Compound & Symmetry & Case & Theory & Remark & Result & observed \\
\hline
L12 AuCu3 & - & Li incorporated on the Cu sublattice, on 1 of 24 sublattice sites & HISS & - & average DOS within approximately ±0.4 eV of the Fermi level 0.218 states/eV per atom & - \\
zinc-blende GaP & - & W incorporated on the Ga sublattice, on 1 of 16 sublattice sites & DFT-r2SCAN & - & substitutional energy 3.1 eV & - \\
O4Sn3 & P2_1/c & Ti incorporated on the Sn sublattice (6-fold site), on 1 of 12 sublattice sites & DFT-HSE06 & - & computed max. energy gap near EF 2.521 eV; computed highest occupied to lowest unoccupied eigenvalue gap 2.521 eV & O4Sn3 (P21/c): band gap 2.46 eV (powder, nanostructure, UV-vis diffuse reflectance) \\
FeRh2Pt & I-4m2 & - & SevenNet-0 (machine-learned potential) & - & compression modulus 216 GPa & - \\
MnPdS2 (10-10) & R-3m & 3.6 Å thick layer & DFT-PBEsol & - & magnetic moment 0.5 Bohr magnetons per atom & - \\
Ga4Ir4Sr3 & I-42m & Sn incorporated on the Ga sublattice, on 1 of 12 sublattice sites & OFR2 & doubtful: it includes the strain energy of another functional's geometry & substitutional energy 0.2 eV & - \\
F6SrZn2 (11-20) & P-31m & 10.6 Å thick layer & BEEF-vdW & - & CBM depth below vacuum 3.7 eV & - \\
As2Au3K3 & R-3m & - & DFT-HSE06 & - & computed max. energy gap near EF 1.632 eV; computed highest occupied to lowest unoccupied eigenvalue gap 1.632 eV & - \\
Ni12ReW2 & I4/m & - & MACE-MPA-0 (machine-learned potential) & - & Voigt–Reuss–Hill shear modulus 105.8 GPa; E_VRH 276.3 GPa; elastic modulus C11 340.2 GPa; elastic modulus C12 168.8 GPa; elastic modulus C13 196.9 GPa; elastic modulus C33 330.9 GPa & - \\
NOZr6 & P-31c & P incorporated on the O sublattice, on 1 of 4 sublattice sites & DFT-PBEsol & - & average DOS within approximately ±0.4 eV of the Fermi level 0.726 states/eV per atom & - \\
Ga4PtRu2 & I4/mmm & neutral antisite Ru on the Ga sublattice, 28-site supercell, all Δμ = 0 relative to the elemental phases & MACE-MPA-0 (machine-learned potential) & - & ΔEf 2.0 eV & - \\
HfPt4S4Se6 & Cm & - & MACE-MPA-0+D3(BJ) (machine-learned potential) & - & ΔHf -0.6 eV per atom & - \\
AlMg2Zn2 (100) & P4/mbm & 9.9 Å thick layer & DFT-PBEsol & - & surface energy σ 1.1 J m-2 & - \\
1T-PdSe2 & - & isolated sheet, 2-layer-thick film & r²SCAN+D3(BJ) & - & average DOS within approximately ±0.2 eV of the Fermi level 0.410 states/eV per atom & - \\
As2Mo & Cmc2_1 & neutral As vacancy (4-fold site), supercell of 36 atoms & DFT-r2SCAN & - & average DOS within approximately ±0.4 eV of the Fermi level 0.365 states/eV per atom & - \\
CdSeTe2Zn2 & I-4m2 & - & PET-OMat-S (machine-learned potential) & - & elastic modulus C44 29.21 GPa; isotropic Poisson ratio (VRH) 0.286; longitudinal acoustic velocity (polycrystalline average) 3.631 km s⁻¹; aggregate shear-wave velocity VS 1.988 km s⁻¹; θD from elastic constants 213.4 K & - \\